DFT results

According to PBEsol, ScZr4 in I4/m has a bulk modulus of 87 GPa.
At the N12 level, Rb2AgAuTe2 in P-6m2 shows a bulk modulus of 26 GPa.
At the PBEsol level, Mg3GeTe4 in I-42m shows a bulk modulus of 35 GPa.
At the PBEsol level, AlB2N3 in Imm2 shows a bulk modulus of 302 GPa.
According to PET-OMat-S (machine-learned potential), Sc3BiSbTe in C2/c has a bulk modulus of 59 GPa.
At the PBEsol level, PbGeSi2O8 in Immm shows a bulk modulus of 225 GPa.
According to PET-OMAD-S (machine-learned potential), Al6AsN5 in P31m has a bulk modulus of 164 GPa.
At the PET-MAD-S 1.6 (machine-learned potential) level, ZnSnF6 in P312 shows a bulk modulus of 54 GPa.
At the PBEsol level, TiMoCN in P31m shows a bulk modulus of 272 GPa.
According to HSE06, Co3AgC in Pm-3m (remark: doubtful) has a bulk modulus of 168 GPa.
According to PET-OMat-S (machine-learned potential), Sc3TiGa2Co6 in Immm has a bulk modulus of 139 GPa.
According to PBEsol, CdLaPt2Al2 in P-3m1 has a bulk modulus of 110 GPa.
At the PET-OMAD-S (machine-learned potential) level, Ca4MgSe5 in R-3m shows a bulk modulus of 52 GPa.
At the MACE-MPA-0 (machine-learned potential) level, AuPdIn in C2/m shows a bulk modulus of 107 GPa.
At the vdW-DF-C09 level, TiIr in Cmmm shows a bulk modulus of 252 GPa.
At the PBEsol level, BaMgPtO3 in C2/m shows a bulk modulus of 97 GPa.
As measured, YSb (Fm-3m) has a bulk modulus of 58 GPa (synchrotron powder X-ray diffraction under pressure). At the PBEsol level, NaCl-type YSb shows a bulk modulus of 65 GPa.
At the MACE-MPA-0 (machine-learned potential) level, Li12Bi3Sb in Pm-3m shows a bulk modulus of 28 GPa.
According to PBEsol, Ti4CuAl3 in P4/mmm has a bulk modulus of 125 GPa.
According to PBEsol, MnCo5Pd2 in I4/mmm has a bulk modulus of 201 GPa.
According to PBEsol, RbLiCdO2 in P3m1 has a bulk modulus of 62 GPa.
At the PET-OMat-S (machine-learned potential) level, VFeP in P6_3/mmc shows a bulk modulus of 223 GPa.
At the PBEsol level, YZr3N4 in Pm-3m shows a bulk modulus of 244 GPa.
According to PBEsol, B6AlP5As2 in R3m has a bulk modulus of 138 GPa.